We ran r²SCAN+D4 on AgI (P3221) and found that its computed E_gap is 1.40 eV. In the lab, AgI (phase not stated) shows a band gap of 2.7 eV (298 K).
We ran r²SCAN on MnSiN2 (#92) and found that its computed E_gap is 2.20 eV. Measurements on MnSiN2 (Pna21) find a band gap of 3.5 eV (powder, diffuse reflectance).
When rutile-type VF2 is calculated with r²SCAN+U, the computed E_gap is 2.57 eV.
When IrSi3As3 (Cm) is calculated with r²SCAN, the computed E_gap is 1.18 eV. When IrSi3As3 (Cm) is measured, the band gap is 1.2 eV (powder, diffuse reflectance).
We ran HSE06 on LiAsSeS (#9) and found that its computed E_gap is 1.51 eV.
We ran r²SCAN+rVV10 on OsN3F2 (#2) and found that its computed E_gap is 2.48 eV.
When InGa5N6 (#31) is calculated with HSE06, the computed E_gap is 2.62 eV.
We ran HSE06 on GaAlSiO4 (R3c) and found that its computed E_gap is 4.46 eV.
When KNaSb2Se2S2 (#1) is calculated with HSE06, the computed E_gap is 1.54 eV.
When Ga7Ti2V7O32 (P1) is calculated with HSE06, the computed E_gap is 3.32 eV.
When GePo7O16 (C2/c) is calculated with HSE06, the computed E_gap is 3.28 eV.
When TlAgBi2SnSe2S3 (#160) is calculated with HSE06, the computed E_gap is 0.47 eV.
When KBeAlAsP (Imm2) is calculated with HSE06, the computed E_gap is 1.90 eV.
When Cu3Au3Ta2Te8 (#160) is calculated with HSE06, the computed E_gap is 1.72 eV.
When YN (#194) is calculated with HSE06, the computed E_gap is 1.68 eV. When YN (Fm-3m) is measured, the band gap is 1.5 eV.
When MgTiMoO6 (#143) is calculated with r²SCANh, the computed E_gap is 4.15 eV.
When TlYS4 (#140) is calculated with HSE06, the computed E_gap is 1.86 eV.
We ran HSE06 on K2CdSnTe2Se2 (#42) and found that its computed E_gap is 2.08 eV.
When La2Ti4O11 (#173) is calculated with HSE06, the computed E_gap is 3.86 eV.
We ran HSE06 on Cs4CdZnSn2 (P42/m) and found that its computed E_gap is 1.12 eV.
When SnGeAs2 (#160) is calculated with HSE06, the computed E_gap is 0.00 eV.
When Ga2AlN3 (#156) is calculated with r²SCAN, the computed E_gap is 2.22 eV. In the lab, Ga2AlN3 (alloy, P63mc) shows a band gap of 4.09 eV (film, photoluminescence peak).
We ran r²SCAN+rVV10 on Nb4NiP (#124) and found that its computed E_gap is 0.00 eV.
We ran r²SCAN on V4Mo (#166) and found that its computed E_gap is 0.00 eV.
We ran r²SCAN on M-type YTaO4 and found that its computed E_gap is 4.65 eV. As measured, it has an optical gap of 5.0 eV (single crystal, absorption edge from Tauc plots of polarized transmittance).
When Tl2VO3 (#62) is calculated with r²SCAN+U, the computed E_gap is 1.04 eV.
When Ba8Bi3C6H6Te3I4F15 (#143) is calculated with HSE06, the computed E_gap is 0.00 eV.
When LiPdH2 (#141) is calculated with r²SCAN, the computed E_gap is 0.00 eV.
We ran r²SCAN0 on LaAlF6 (R-3m) and found that its computed E_gap is 10.25 eV.
When RaO (#194) is calculated with HSE06, the computed E_gap is 3.30 eV.
When Mg3WN4 (#31) is calculated with DD-r²SCANH with spin-orbit coupling, the computed E_gap is 5.62 eV.
We ran r²SCAN+U on KNiO2 (Pbca) and found that its computed E_gap is 1.84 eV.